Static dielectric constant: theory against experiment

SrBi2Nb2O9 (Cmc21)
- calculated, HSEsol: 93.3
- calculated, r2SCAN: 95.6
- experiment: 190 (orthorhombic, ceramic, 298 K, approximate)
- experiment: 125 (ceramic)

NaCl-type RbI
- calculated, PBE: 5.732
- calculated, PBEsol: 5.313
- calculated, LDA: 4.911
- experiment: 4.81 (NaCl type)
- experiment: 5 (NaCl structure, 350 K)
- experiment: 4.94 (298 K, at 5 kHz)

β-Ga2O3 (C2/m)
- calculated, PBE: 12.3
- calculated, PBE0: 10.8
- calculated, r2SCAN: 10.9
- experiment: 10 (approximate)
- experiment: 10.2 (approximate value)
- experiment: 9.57 (β)
- experiment: 9.8

rock-salt RbF
- calculated, PBE0: 6.96
- calculated, PBE: 7.315
- calculated, LDA: 6.139
- experiment: 6.5 (table mostly at 300 K)

K2Mo2O7 (P-1)
- calculated, PBEsol: 11.9
- calculated, r2SCAN: 10.4
- calculated, LDA: 11.5
- experiment: 7.5 (triclinic, ceramic, microwave frequency, sintered at 460 °C)
- experiment: 9.8 (ceramic, microwave, cold sintered, 94.1% dense)

hexagonal YMnO3 (P63cm)
- calculated, r²SCAN+U and HSE06: 18
- experiment: 20 (hexagonal, single crystal)
- experiment: 12.5 (hexagonal ferroelectric, ceramic, 10 K, time-domain THz spectroscopy)

cubic double perovskite Ba2ZnWO6
- calculated, PBEsol: 30.74
- calculated, r2SCAN: 31.85
- calculated, HSE06: 36.5
- experiment: 28.1 (ceramic, at 8 GHz, sintered at 1340 C)
- experiment: 29.1 (ceramic, at 6.8 GHz, sintered at 1330 C)

rock-salt CaS
- calculated, PBE0: 10.7
- calculated, LDA: 11.41
- calculated, PBE: 12.14
- experiment: 9.3

Tl3AsSe3 (R3m)
- calculated, r²SCAN and r²SCAN+rVV10: 23.9
- experiment: 26 (microwave measurement at 9.6 GHz)
- experiment: 34.5

LiInSe2 (Pna21)
- calculated, PBEsol: 8.789
- calculated, r2SCAN: 8.1
- calculated, r²SCANh: 7.9
- experiment: 8.5 (orthorhombic)

La2O3 (P-3m1)
- calculated, LDA: 23.97
- experiment: 30 (approximate value)

alpha-Si3N4
- calculated, r2SCAN: 7.7
- calculated, PBE: 8.223
- calculated, PBEsol: 8.258
- experiment: 7.68 (α, CVD, at 35 GHz, density 3.15 g/cm3)